Computed values

In experiments on MgLa (Pm-3m), the volume is 31.29 Å³/atom (diffraction). Calculations on CsCl-type MgLa with PBE yield a mean atomic volume of 31.2 Å³ per atom.
With DD-RSH-CAM, we obtain for orthorhombic CoHoO3 (DFT+U geometry obtained with the r2SCAN functional) (remark: 4f levels left out) a computed band gap of 4.64 eV.
With vdW-DF2, we obtain for inverse spinel Fe2NiO4 (space group Imma) an a-axis lattice constant of 6.010 Å, a lattice constant b of 6.040 Å and a unit cell dimension c of 8.463 Å.
With BEEF-vdW, we obtain for antifluorite Na2O a computed direct band gap of 1.96 eV.
Experiment gives USi2 (I41/amd) a volume of 18.14 Å³/atom (diffraction). With optB88-vdW, we obtain for tetragonal USi2 a mean atomic volume of 18.4 Å³ per atom.
In experiments on Ag5SbS4 (Cmc21), the volume is 20.87 Å³/atom (diffraction). With r2SCAN, we obtain for orthorhombic Ag5SbS4 (space group Cmc21) a mean atomic volume of 21.2 Å³ per atom.
Calculations on Mn2Mo3O8 (space group P63mc) with r2SCAN yield an energy of cohesion of 5.65 eV/atom.
When RhGe (Pnma) is measured, the volume is 15.01 Å³/atom (diffraction). With optB86b-vdW, we obtain for orthorhombic RhGe a mean atomic volume of 15.2 Å³ per atom.
With r²SCAN+rVV10, corrected for spin-orbit coupling, we obtain for Heusler InHfPd2 an E_form of -0.75 eV/atom.
As measured, V5O9 (P-1) has a formation enthalpy of -3380.4 kJ/mol (298 K). With rVV10, we obtain for Magnéli phase V5O9 an E_form of -2.55 eV/atom.
When Ag2Y (I4/mmm) is measured, the formation enthalpy is -79.8 kJ/mol (high-temperature direct synthesis calorimetry). With MS2, we obtain for tetragonal Ag2Y (space group I4/mmm) an E_form of -0.32 eV/atom.
Experimentally, CeN (Fm-3m) has a volume of 15.73 Å³/atom (diffraction). Calculations on cubic CeN (space group Fm-3m) with PBE yield a mean atomic volume of 16.2 Å³ per atom.